Computed values

| crystal | symmetry | case | theory | volume [Å³ per atom] | experiment |
|---|---|---|---|---|---|
| BiNiSe3 | C2/m, #12 | pressurized to 4.5 GPa | LDA | 20.6 | - |
| Ti2AlS4 | Fd-3m, #227 | pressurized to 9 GPa | PET-OMat-S (machine-learned potential) | 17.1 | - |
| CaTi2Pb2 | P4/nmm, #129 | - | GGA-PBEsol | 25.2 | - |
| InAs | Pa-3, #205 | - | r²SCAN+rVV10 | 25.8 | InAs (F-43m): volume = 27.79 Å³/atom (diffraction) |
| MgLa6Al | P4/mmm, #123 | +2% uniaxial strain parallel to [001] | GGA-PBEsol | 30.6 | - |
| Ti2Co2GeSi | P-6, #174 | +1.5% uniaxial strain parallel to [0001] | GGA-PBEsol | 13.0 | - |
| Cs2ClBr | P4/mmm, #123 | ε_biax = +3% in the (001) plane | PBEsol+D3(BJ) | 35.4 | - |
| VRuO4 | Cmmm, #65 | +2.4% uniaxial strain parallel to [001] | vdW-DF-cx | 10.1 | - |
| AlB3N2As2 | Pmm2 | - | rev-vdW-DF2 | 13.7 | - |
| IrNiGeSi | Pmn21, #31 | - | LDA | 13.6 | - |
| γ-CuBr | - | - | revTPSS | 22.8 | volume = 23.03 Å³/atom (diffraction) |
| vacancy-ordered double perovskite Rb2SnBr6 | - | - | PBEsol+D3 | 33.1 | - |
| ZrSn2N4 | P21/m, #11 | pressurized to 5 GPa | GGA-PBE | 16.0 | - |
| Ru2CoNiAl4 | Cmmm, #65 | ε_biax = -1% in the (001) plane | MACE-MPA-0 (machine-learned potential) | 12.6 | - |
| Mg3N2O8 | P21/c, #14 | -1% uniaxial strain parallel to [001] | PET-OMAD-S (machine-learned potential) | 10.4 | - |
| PtCu6 | R-3m, #166 | - | WC | 12.1 | - |